First-principles data

| crystal | symmetry | case | functional | remark | result | experiment |
|---|---|---|---|---|---|---|
| alpha-Ti | P63/mmc | - | GFN1-xTB (tight binding) | - | bulk modulus B 153 GPa | bulk modulus = 108 GPa (polycrystal, annealed, commercial purity) |
| face-centered cubic tin | - | - | r2SCAN meta-GGA | - | DOS near E_F (about ±0.2 eV) 0.502 states/eV per atom; Fermi velocity averaged over the Fermi surface 15.87 10⁵ m/s; elastic constant C11 49.30 GPa; elastic constant C12 52.51 GPa; elastic constant C44 13.92 GPa | - |
| RuRh3Co2 | C2/m | - | DFT (PBEsol) | - | unit cell dimension a 4.539 angstrom; lattice parameter b 7.833 angstrom; lattice constant c 4.478 angstrom; calculated density 11.68 g cm⁻³; avg. NN distance r_NN 2.573 angstrom; angle β between the conventional lattice vectors a and c 109.6 degrees | - |
| SrLaFe₄O₇ | C2, no. 5 | - | PBE+U | - | formation energy per atom -2.19 eV atom⁻¹ | - |
| MgZnO2 | P3m1 | - | DFT (PBE) | - | V/N 12.3 Å^3/atom | - |
| δ-molybdenum mononitride | P6₃mc, no. 186 | ε_[0001] = +2.25%, uniaxial | DFT (PBE) | - | V/N 10.2 Å^3/atom | unstrained MoN (P63mc): volume = 10.01 Å³/atom (diffraction) |
| MnFe₂Co₃ | Pmmm, no. 47 | - | DFT (PBEsol) | doubtful | calculated density 9.161 g cm⁻³; avg. NN distance r_NN 2.427 angstrom; unit cell dimension a 2.447 angstrom; lattice parameter b 3.461 angstrom; lattice constant c 7.351 angstrom; average nearest-neighbor distance at the 12-coordinate Co site 2.448 angstrom | - |
| wurtzite cadmium telluride | P6₃mc, no. 186 | +2% (112̄0) biaxial strain, out-of-plane dimension fixed | bond-order (force field) | - | strain-induced change in total energy 6.981 meV/atom; half-trace of the in-plane stress tensor (compression negative) 1.567 GPa | - |
| ordered In₀.₂Al₀.₈P₀.₆As₀.₄ | R3m, no. 160 | +2.4% (0001) biaxial strain | GFN1-xTB (tight binding) | - | strain-induced change in total energy 10.21 meV/atom; half-trace of the in-plane stress tensor (compression negative) 2.946 GPa | - |
| ordered Na₀.₂₅Li₀.₇₅H₂N | C2, no. 5 | at 3 GPa | DFT (PBEsol) | doubtful | directionally averaged hole effective mass (harmonic mean) 3.265 m0 | - |
| ordered Mg₀.₂₅Cd₀.₁₂₅Zn₀.₆₂₅O | Cm, no. 8 | - | LAK | - | directionally averaged hole effective mass (harmonic mean) 0.969 m0 | - |
| K2NiF4-type Ba₂ZrO₄ | - | - | DFT (PBE) | - | calculated density 5.861 g cm⁻³; avg. NN distance r_NN 2.280 angstrom; unit cell dimension a 4.229 angstrom; lattice constant c 13.62 angstrom; average nearest-neighbor distance at the 6-coordinate Zr site 2.120 angstrom | a = 4.205, c = 13.587 Å (diffraction) |
| ordered Sn₀.₄Si₀.₆ | Cm, no. 8 | - | r2SCAN meta-GGA | - | calculated bandgap energy 0.45 eV | - |
| TiMo2 | P-3m1 | - | DFT (PBE) | doubtful | Fermi velocity averaged over the Fermi surface 3.745 10⁵ m/s | - |
| FeNiB₂ | Amm2, no. 38 | ε_[010] = +2.4%, uniaxial | r2SCAN meta-GGA | - | DOS near E_F (about ±0.2 eV) 0.263 states/eV per atom; Fermi velocity averaged over the Fermi surface 4.666 10⁵ m/s; spin polarisation near the Fermi level 21.22 %; largest atomic spin magnetic moment 1.487 μ_B | - |
| LaKO2 | P63/mmc | at 1.5 GPa | r2SCAN meta-GGA | - | V/N 21.7 Å^3/atom | LaKO2 (R-3m) at ambient pressure: volume = 18.49 Å³/atom (diffraction) |
| PdNiSi₂ | Pmn2₁, no. 31 | - | DFT-LDA | doubtful: it includes the strain energy of another functional's geometry | formation energy per atom -0.56 eV atom⁻¹ | - |
| YGaAlN₃ | Imm2, no. 44 | - | PET-MAD-S 1.6 (machine-learned potential) | - | formation energy per atom -1.04 eV atom⁻¹ | - |
| Cs₂NaCoF₆ | R3̄m, no. 166 | +0.5% (0001) biaxial strain | SevenNet-l3i5 (machine-learned potential) | - | V/N 17.4 Å^3/atom | - |
| MoSn₄S₁₀ | P3̄m1, no. 164 | at 6 GPa | rVV10 | - | unit cell dimension a 3.589 angstrom; lattice constant c 27.05 angstrom; calculated density 4.905 g cm⁻³; avg. NN distance r_NN 2.550 angstrom; minimum first-shell coordination distance d_min of Sn 2.564 angstrom; longest center-to-vertex distance in the Sn coordination polyhedron 2.565 angstrom | - |
| Ga₅AlAs₅Bi | P3m1, no. 156 | - | GFN1-xTB (tight binding) | - | elastic constant C44 18.72 GPa; Poisson's ratio (Hill) 0.296; v_L (polycrystal) 4.030 km/s; polycrystalline shear wave velocity 2.168 km/s; Debye temperature from elastic wave velocities 244.2 K | - |
| TaMo₃ | P4/mmm, no. 123 | keeping the WMo₃ lattice | DFT (PBEsol) | - | avg. NN distance r_NN 2.708 angstrom; average nearest-neighbor distance at the 8-coordinate Ta site 2.737 angstrom | - |
| boron subarsenide (B₆As) | - | - | PET-OMAD-S (machine-learned potential) | - | formation energy per atom -0.16 eV atom⁻¹ | - |
| ZrSnS₃Se | P3m1, no. 156 | at 3 GPa | PBE0 | - | calculated bandgap energy 1.63 eV | - |